Simulation summary

V₄W₃Mn (space group P4/mmm), (110) slab, 4.2 Å thick / DFT (r2SCAN) / nearest-neighbor distance averaged over all atoms: 2.407 angstrom / separation of the film's two opposite outermost atomic planes: 2.046 angstrom / min. internuclear distance: 2.234 angstrom
Sr₆Sb₃O₂, (101)-oriented film, film thickness ~15 Å, plane indexed on the ordered lattice, S replacing the outermost O atoms / DFT (r2SCAN) / density of electronic states g(E) within roughly 0.2 eV on either side of the Fermi level: 0.571 states/eV per atom
Au₃In₂Sb (space group Cmcm) / v2-sregTM / density of electronic states g(E) within roughly 0.4 eV on either side of the Fermi level: 0.363 states/eV per atom
CsBa₂Nb₃O₁₀ (space group P4/mmm), Vac_Ba⁰ center, supercell size: 32 atoms / SCAN / theoretical widest gap in the density of states around E_F: 1.009 eV / theoretical energy separation between the highest filled and lowest empty states: 0.000 eV; vs observed: undoped CsBa2Nb3O10 (P4/mmm): band gap 3.25 eV (powder, diffuse reflectance)